Computed values

When TaMoS3Te (P2/m) is calculated with r2SCAN+SOC, the electronic density of states near the Fermi level (within about 0.4 eV) is 0.437 states/eV per atom.
We ran PET-MAD-S 1.6 (machine-learned potential) on ScRhPtSn (I-4m2, no. 119) (remark: without LO-TO splitting) and found that its maximum zone-center phonon frequency (no LO-TO splitting) is 250 1/cm.
When a neutral Ag vacancy in RuCo<sub>2</sub>Ag (P3m1, no. 156) (36-atom host supercell) is calculated with DFT (PBEsol), the mean radial displacement of the defect's first coordination shell (positive outward) is -0.039 Å and the largest displacement of a host atom is 0.066 Å.
We ran DD-RSH-CAM on a neutral Si vacancy in K<sub>2</sub>SiAs<sub>2</sub> (Ibam, no. 72) (30-atom host supercell) and found that its theoretical maximum gap around the Fermi energy is 1.378 eV and its theoretical energy of the lowest unoccupied state relative to the highest occupied state is 1.378 eV.
We ran r2SCAN meta-GGA on Ta<sub>16</sub>CaPd<sub>15</sub> (I4mm, no. 107) and found that its a is 9.322 Å and its lattice parameter c is 12.31 Å.
When Pt<sub>7</sub>Pd<sub>2</sub> (P-31m, no. 162) is calculated with PET-OMat-S (machine-learned potential), the VRH shear modulus G is 40.42 GPa, the E<sub>VRH</sub> is 114.5 GPa, the C11 is 298.0 GPa, the C12 is 198.0 GPa, the C13 is 186.2 GPa and the C33 is 306.5 GPa.
When the (10-11) face of W<sub>6</sub>Ni<sub>7</sub> (R-3m, no. 166) (4.0-Å-thick slab) is calculated with vdW-DF3-opt1, the E<sub>vac</sub> − E<sub>F</sub> is 4.79 eV.
When an ultrathin sheet of TaFeTe<sub>2</sub> (P3m1, no. 156) (3-layer stack) is calculated with r2SCAN+rVV10, the net spin moment is 0.25 μ_B/atom.
When a neutral Cu interstitial in Pb<sub>6</sub>STe<sub>5</sub> (P-1, no. 2) (24-atom host supercell) is calculated with DFT (PBEsol), the theoretical maximum gap around the Fermi energy is 0.438 eV and the theoretical energy of the lowest unoccupied state relative to the highest occupied state is 0.000 eV.
When Cu2Sb-type MnAlGe (P4/nmm) is calculated with r2SCAN-L, the theoretical E<sub>g</sub> is 0.00 eV. Experiment gives it a band gap of 0 eV (metallic, no gap).
We ran HISS on the (001) face of MnNi<sub>5</sub>Zn<sub>6</sub> (Immm, no. 71) (5.6-Å-thick slab) (remark: doubtful: it includes the strain energy of another functional's geometry) and found that its surface formation energy is 1.62 J/m².
When Nb2Sn3S10 (C2/m) is calculated with PET-MAD-S 1.6+D3(BJ) (machine-learned potential), the mean atomic volume is 22.1 Å³/atom.
When the (001) face of ScZr<sub>4</sub>N<sub>4</sub> (I4/m, no. 87) (9.1-Å-thick slab) is calculated with r2SCAN meta-GGA, the surface formation energy is 1.55 J/m².
When the (11-20) face of TaNbCN (P3m1, no. 156) (6.0-Å-thick slab) is calculated with MACE-MPA-0 (machine-learned potential), the surface formation energy is 2.35 J/m².
We ran SevenNet-l3i5 (machine-learned potential) on a neutral O interstitial in Li3NbO4 (Pmn21) (32-atom cell, from the pure elements) and found that its formation enthalpy is 1.33 eV.
We ran Stillinger-Weber (force field) on Hg<sub>2</sub>ZnTe<sub>3</sub> (I-4m2, no. 119) (remark: without LO-TO splitting) and found that its maximum zone-center phonon frequency (no LO-TO splitting) is 258 1/cm.